| formula | symmetry | case | method | remark | result | experimental value |
|---|---|---|---|---|---|---|
| Mg3Sc2O6 | R3m, no. 160 | - | MACE-MPA-0+D3(BJ) (machine-learned potential) | - | lowest q = 0 optical phonon frequency ν_opt (minus sign if imaginary) 68.57 cm-1 | - |
| SrZn3Al4 | P4/mmm, no. 123 | - | HSEsol | - | electronic DOS in a window of about ±0.2 eV centered on the Fermi energy 0.295 states/eV per atom | - |
| Ru4AlSn3 | Im-3m | - | SCAN | doubtful: it includes the strain energy of another functional's geometry | mixing energy relative to RuAl and RuSn in the Pm-3m structure -15.23 meV per atom | - |
| cubic perovskite CaFeO3 | Pm-3m | - | MACE-MPA-0 (machine-learned potential) | without LO-TO splitting | highest phonon wavenumber at q = 0 (without LO–TO splitting) 487 cm-1 | - |
| AsSO3F | P21/m, no. 11 | - | GW (G0W0 from HSE06) | - | calculated VBM–CBM gap 6.84 eV | - |
| B3 aluminum phosphide | - | sheared by +1.5% between the [110] and [001] axes | DFT-r2SCAN | - | lowest q = 0 optical phonon frequency ν_opt (minus sign if imaginary) 437.2 cm-1; average ε∞ 7.327; directionally averaged long-wavelength refractive index 2.707 | unstrained AlP (F-43m): electronic permittivity = 7.54; unstrained AlP (zincblende, F-43m): refractive index = 3 (at 500 nm) |
| PdCu4Sb | F-43m, no. 216 | - | DFT (LDA) | - | electronic DOS in a window of about ±0.2 eV centered on the Fermi energy 0.381 states/eV per atom | - |
| MgZrRu4 | F-43m, no. 216 | biaxial ε∥ = +1%, (001) plane | DFT-PBEsol | - | mean atomic volume 15.8 Å³ per atom | - |
| PtSnSe | Pca21, no. 29 | - | DFT-PBEsol | - | mean atomic volume 20.5 Å³ per atom | - |
| MgSrZn2O4 | I-42m, no. 121 | - | DFT-PBEsol | - | εs 10.5 | - |
| tetrarooseveltite (bismuth arsenate) | - | (110) in-plane biaxial strain of -1.5%, no out-of-plane cell relaxation | DFT-r2SCAN | without LO-TO splitting | highest phonon wavenumber at q = 0 (without LO–TO splitting) 828 cm-1 | - |
| CdZn3Se3Te | Cm, no. 8 | - | DFT-PBEsol | - | calculated VBM–CBM gap 0.31 eV | - |
| magnesium gallate | Cmcm, no. 63 | - | AM05 | - | electron effective mass m* 0.26 m_0 | - |
| magnesium molybdate | P21/c, no. 14 | - | DFT-PBEsol | - | electron effective mass m* 3.30 m_0 | - |
| Ag2GeSn | P4/mmm, no. 123 | - | DFT-PBEsol | - | lowest q = 0 optical phonon frequency ν_opt (minus sign if imaginary) 51.75 cm-1; phonon contribution to the basal-plane electrical resistivity at 300 K 12.45 μΩ cm; phonon resistivity ρph parallel to c at T = 300 K 14.98 μΩ cm; electron-phonon coupling strength λ 0.799; electron mean free path at 300 K 7.672 nm | - |
| Y4ZnSi3 | P4/mmm, no. 123 | - | DFT-r2SCAN | - | calculated VBM–CBM gap 0.00 eV | - |
| Al3TiRh4 | P4/mmm, no. 123 | - | DFT-r2SCAN | - | lowest q = 0 optical phonon frequency ν_opt (minus sign if imaginary) 133.3 cm-1 | - |
| Au5Pt | P4/mmm, no. 123 | - | DFT-PBEsol | - | electronic DOS in a window of about ±0.2 eV centered on the Fermi energy 0.349 states/eV per atom | - |
| La4Pt4SbP3 | Imm2, no. 44 | lattice parameters set to La4Pt4SbAs3 values | DFT-r2SCAN | - | lowest q = 0 optical phonon frequency ν_opt (minus sign if imaginary) 37.31 cm-1 | - |
| BaCu4As2 | R-3m, no. 166 | - | DFT-r2SCAN | - | lowest q = 0 optical phonon frequency ν_opt (minus sign if imaginary) 48.72 cm-1 | - |
| Mg2ScPd | F-43m, no. 216 | - | MACE-MPA-0 (machine-learned potential) | - | E_f -0.41 eV/atom | - |
| Sr2Cd2SiGe | P4mm | - | optPBE-vdW | - | E_f -0.41 eV/atom | - |
| RhO2F6 | P-1, no. 2 | pressurized to 2 GPa | HSE06+D3(BJ) | doubtful: the cell isn't fully relaxed | net magnetization 0.11 μB per atom | - |
| YPdSi2 | R-3m, no. 166 | - | DFT-HSE06 | - | calculated VBM–CBM gap 0.00 eV | - |
| LaYTa2O8 | C2, no. 5 | - | PBE0-1/3 | - | calculated VBM–CBM gap 7.29 eV | - |
| TiMo3N4 | P-3m1, no. 164 | - | HSE12s | doubtful: the average over energy may be far from the value at the Fermi level itself, and can even change the other way | electronic DOS in a window of about ±0.2 eV centered on the Fermi energy 0.314 states/eV per atom | - |
| Zr2Sn3S7Se3 | P3m1, no. 156 | - | rVV10 | - | K0 37 GPa | - |
| NaScMnCl6 | P312, no. 149 | - | r2SCAN+rVV10 | - | E_f -2.17 eV/atom | - |
| ScLaSi2 | Amm2, no. 38 | - | BLYP | - | mean atomic volume 23.5 Å³ per atom | - |
| rhombohedral tungsten disulfide | - | biaxial ε∥ = -1.2%, (0001) plane | rev-vdW-DF2 | - | mean atomic volume 17.7 Å³ per atom | unstrained WS2 (R3m): volume = 17.74 Å³/atom (diffraction) |
| RbCN | Pmmn | - | DFT-PBEsol | - | direction-averaged hole mass mh (harmonic mean) 3.282 m_0; G_VRH 4.34 GPa; aggregate Young's modulus Y (VRH) 11.89 GPa; Hill-averaged Poisson ratio 0.368; aggregate compressional wave velocity VP 2.943 km/s | - |
| GdSiO | C2/m, no. 12 | - | DFT-HSE06 | - | calculated VBM–CBM gap 1.10 eV | - |